compound; symmetry; system; theory; remark; result; experimental value
AlBN₂; P3m1, #156; -; AM05; -; harmonic mean of the directional hole effective masses 0.843 m₀; -
Co₂Fe₃; Fmmm, #69; +2.25% biaxial strain in the (001) plane, other dimensions held; LDA; -; theoretical electronic band gap 0.0 eV; -
Pb₃Fe₂Tm₁₂; I4/mmm, #139; -; PBE; -; atomic volume 27 A^3/atom; -
ordered Sn₀.₁₂₅Si₀.₃₇₅Ge₀.₅; Pmm2, #25; +2% biaxial strain in the (001) plane, other dimensions held; PBE0@PBE; doubtful: the step to a band edge, which was taken from another method's bands, may not hold here; theoretical direct band gap 1.320 eV; -
Al₃In₃As₂Sb₄; Cm, #8; +1.5% uniaxial strain along [001]; optB88-vdW; -; theoretical electronic band gap 0.0 eV; -
AlGa₅Sb₆; Cm, #8; -; PBEsol; -; atomic volume 29 A^3/atom; -
calcium selenide; Fm3̄m, #225; on the lattice of CaS; PBE; -; "mean distance to the closest neighbouring atom 2.858 Å; average distance from the Se site to its 6 nearest neighbors 2.858 Å"; -
ordered Sc₂S₁.₅Se₁.₅; -; sheet; vdW-DF2; -; IP 6.7 eV; -
NiCo₃Si₈; R3̄m, #166; -2% uniaxial strain along [1-100]; PBE; -; "a-axis length 3.745 Å; length of lattice vector c 37.44 Å; volumetric mass density 4.972 g/cm³; mean distance to the closest neighbouring atom 2.297 Å; shortest bond length from Co to its first coordination sphere 2.282 Å; maximum distance from Co to its first-shell neighbors 2.339 Å"; -
IrMoSi; F4̄3m, #216; -; PBEsol; -; "single-crystal elastic constant C44 85.81 GPa; Poisson's ratio (Voigt–Reuss–Hill average) 0.365; polycrystalline longitudinal elastic wave velocity vl 5.552 km s⁻¹; transverse wave speed cT in a polycrystalline solid 2.560 km s⁻¹; Debye temperature (elastic) 338.7 K"; -
V₂Hf₂CN₃; C2/m, #12; +1% biaxial strain in the (100) plane; PBEsol; -; atomic volume 10 A^3/atom; -
Nb₃HfO₈; Cmmm, #65; -; PBEsol; -; formation energy -2.8 eV/atom; -
Ga₂B₃N₃P₂; Cm, #8; -; PBE; -; theoretical direct band gap 1.854 eV; -
Pd₂BaSb₂; P4/mmm, #123; -; r2SCAN; -; atomic volume 26 A^3/atom; -
W4MoN5; P-6m2; +1.6% biaxial strain in the (0001) plane; PBEsol; -; strain perpendicular to the (0001) plane -1.221 %; -
Cu₃Te₂; P4mm, #99; +1.5% biaxial strain in the (001) plane; PBE; -; density of states within about 0.2 eV of the Fermi energy 0.410 states/eV per atom; -
SnTi₃S₈; -; sheet; SevenNet-l3i5 (machine-learned potential); -; formation energy -1.0 eV/atom; -
Al₃Ti₅N₈; C2/m, #12; -; r2SCAN; -; "volumetric mass density 4.931 g/cm³; mean distance to the closest neighbouring atom 2.047 Å; a-axis length 10.30 Å; b-axis length 5.868 Å; length of lattice vector c 5.100 Å; conventional unit-cell parameter β 109.2 °"; -
Ba3CaCl8; Pm-3m; -; HSE06@PBE; -; theoretical direct band gap 5.967 eV; -
cubic perovskite cesium lead tribromide; -; +1.6% uniaxial strain along [111], other dimensions held; PW91; -; "harmonic mean of the directional hole effective masses 0.181 m₀; total energy per atom referenced to zero strain 0.792 meV per atom; tension-positive uniaxial stress 0.378 GPa"; unstrained CsPbBr3 (Pnma): hole mass 0.24 m_e (single crystal, angle-resolved photoelectron spectroscopy)
Hf₂SrBaO₆; P4/mmm, #123; -0.8% biaxial strain in the (001) plane; vdW-DF-cx; -; atomic volume 14 A^3/atom; -
ordered CaSe₀.₅Te₀.₅; P6̄m2, #187; -; optB88-vdW; -; theoretical electronic band gap 1.7 eV; -
AlRu₅Ta₂Ti₂; Amm2, #38; +1% uniaxial strain along [001]; r2SCAN; doubtful; density of states within about 0.2 eV of the Fermi energy 0.299 states/eV per atom; -
NaCl-type zinc telluride; -; -; PBEsol; -; atomic volume 22 A^3/atom; ZnTe (F-43m): volume 28.22 Å³/atom (diffraction)